Computed values

We ran BLYP on In3P2Sb (space group Imm2, #44) (shear strain of +6.75% between the [010] and [100] directions) and found that its E_strained − E_unstrained is 7.669 meV per atom and its tangential stress is 1.147 GPa.
We ran DFT-LDA on BiSbTe3 (space group R3m, #160) and found that its formation energy per atom is -0.16 eV per atom.
We ran PBE+U on TlFeSiO4 (space group P213, #198) and found that its V/N is 18.2 Å3/atom.
We ran PET-OMat-S (machine-learned potential) on ScHgC2 (space group P4/nmm, #129) and found that its V/N is 16.5 Å3/atom.
When VNb2O7 (space group Cm, #8) is calculated with PBE+U, the length of lattice vector a is 20.80 Å, the b-axis length is 3.853 Å, the lattice constant c is 12.09 Å and the β angle of the conventional unit cell is 120.8 degrees.
We ran PBEsol+SOC on HfTiN2 (space group P-6m2, #187) (remark: doubtful) and found that its mean Fermi speed is 4.109 10⁵ m/s.
When BaSrNb2O6 (space group P4/mmm) (+4.5% shear strain between [110] and [001]) is calculated with SevenNet-l3i5 (machine-learned potential), the E_strained − E_unstrained is 4.807 meV per atom and the tangential stress is 2.449 GPa.
We ran rigid-ion Morse (force field) on Ba2SnTiO6 (space group Amm2, #38) (-0.5% (001) biaxial strain) (remark: doubtful) and found that its E_strained − E_unstrained is 0.688 meV per atom and its average in-plane stress (tensile positive) is -1.660 GPa.
When a 2D sheet of BiScSeTe2 (εxx = +4.8%, other strain components zero, x ∥ shortest lattice vector) is calculated with CHGNet 0.3.0 (machine-learned potential), the E_strained − E_unstrained is 4.837 meV per atom and the σ2D (uniaxial, tensile positive) is 1.088 N/m.
When CsCNSe (space group Pnma, #62) is calculated with HSE06@PBE, the calculated direct band gap is 4.870 eV.
We ran r2SCAN+D3(BJ) on CsRbSnBr6 (space group F-43m) and found that its formation energy per atom is -1.62 eV per atom.
When orthorhombic TiNiSi (space group Pnma) is calculated with DFT (PBEsol), the length of lattice vector a is 6.093 Å, the b-axis length is 3.626 Å, the lattice constant c is 6.953 Å, the ρ_calc is 5.822 g/cm^3 and the average distance from each atom to its closest neighbor is 2.375 Å. As measured, TiNiSi (Pnma) has a = 6.139 Å (powder, Guinier X-ray diffraction, on the paper's own axes).